Simulation summary

| formula | space group | method | remark | E_f [eV per atom] | experiment |
|---|---|---|---|---|---|
| CoP2O6 | P-31m | RPA@r2SCAN | not the ground state | -1.94 | - |
| Zr3Au | P4/mmm | PET-OMAD-S (machine-learned potential) | - | -0.30 | - |
| CsLiZrF6 | P-31c | DFT-r2SCAN | - | -3.69 | - |
| FePb | P6/mmm | TM | doubtful: it includes the strain energy of another functional's geometry | 0.33 | - |
| KGaTe2 | Cccm | PET-MAD-S 1.6 (machine-learned potential) | - | -0.79 | - |
| Cu2SnS3 | Cc | N12 | doubtful: it includes the strain energy of another functional's geometry | -0.30 | formation enthalpy = -264 kJ/mol (from its formation enthalpy from sulphides) |
| Sr2AgPd3Al4 | P-4m2 | PET-OMAD-S (machine-learned potential) | - | -0.61 | - |
| LaAuZn2Si | Imm2 | DFT-HSE06 | doubtful: it includes the strain energy of another functional's geometry | -0.59 | - |